Calculated properties

formula & space group & case & theory & result & expt. \\
\hline
lanthanum mononitride & P63/mmc, #194 & - & r²SCAN & volume 21.5 Å³ per atom & LaN (Fm-3m): volume = 18.30 Å³/atom (diffraction) \\
Ag2HgSiSeTe3 & Cm, #8 & - & r²SCAN & hole mass (harmonic mean over directions) 0.190 m_e & - \\
Au2AgSn2 & P3m1, #156 & at the lattice parameters of Pd2AgSn2 & SCAN+rVV10 & density of states within about 0.2 eV of the Fermi level 0.351 states/eV per atom & - \\
RbBrF2 & P63/mmc, #194 & -2% biaxial strain parallel to (0001) & r²SCAN & energy relative to the unstrained cell 1.267 meV/atom; mean in-plane stress, positive in tension -0.375 GPa & - \\